SnSe [Pnma, #62]; HSE06+D3; theoretical min. direct gap 0.91 eV; bandgap calculated with spin–orbit coupling (SOC) 0.79 eV; ρ 6.51 g/cc; energy relative to the most stable decomposition products -120 meV per atom; vs expt.: smallest direct gap = 1.06 eV (orthorhombic layered, single crystal, 300 K, spectroscopic ellipsometry), band gap = 0.88 eV (B29), density = 6.13 g/cm³
CdGaSbS [Pca21]; DFT-HSE06; theoretical min. direct gap 1.41 eV
Rb2Zn3GeP4 [C222, #21]; DFT-HSE06; theoretical min. direct gap 0.83 eV; bandgap calculated with spin–orbit coupling (SOC) 0.82 eV
K4SiSe4 [P42/nmc, #137]; DFT-HSE06; theoretical min. direct gap 3.25 eV; bandgap calculated with spin–orbit coupling (SOC) 3.20 eV
Sr3WO6 [R-3]; DFT-HSE06; theoretical min. direct gap 4.75 eV; bandgap calculated with spin–orbit coupling (SOC) 4.70 eV
AsTeS2 [P1, #1]; DFT-HSE06; theoretical min. direct gap 2.71 eV; bandgap calculated with spin–orbit coupling (SOC) 2.28 eV
Tl3VSe2S2 [Fmm2, #42]; r2SCAN+rVV10; theoretical min. direct gap 1.53 eV
PrAsO3 [P21/c, #14]; DFT-HSE06 (remark: 4f levels left out); theoretical min. direct gap 4.96 eV; bandgap calculated with spin–orbit coupling (SOC) 4.91 eV
wolframite-type MnMoO4 [P2/c, #13]; DFT-r2SCAN; theoretical min. direct gap 1.28 eV; bandgap calculated with spin–orbit coupling (SOC) 1.20 eV
Cd5OS4 [I-4m2, #119]; DFT-HSE06; theoretical min. direct gap 1.74 eV
Te3SeO8 [P-1, #2]; DFT-HSE06; theoretical min. direct gap 3.99 eV; bandgap calculated with spin–orbit coupling (SOC) 3.88 eV
zinc-blende CdTe [F-43m], no spin; r2SCAN+rVV10; theoretical min. direct gap 1.15 eV; vs expt.: CdTe (cubic, F-43m): band gap = 1.44 eV (direct)
Cs2KSb2Cl9 [P-3m1, #164]; DFT-HSE06; theoretical min. direct gap 2.96 eV
Cd2P2O7 [P-1, #2]; DFT-HSE06; theoretical min. direct gap 5.13 eV
triclinic Ag2Mo2O7; DFT-HSE06; theoretical min. direct gap 3.13 eV; vs expt.: smallest direct gap = 2.71 eV (diffuse reflectance)
Cu2BeSiTe4 [I-4, #82]; DFT-HSE06; theoretical min. direct gap 1.67 eV; bandgap calculated with spin–orbit coupling (SOC) 1.15 eV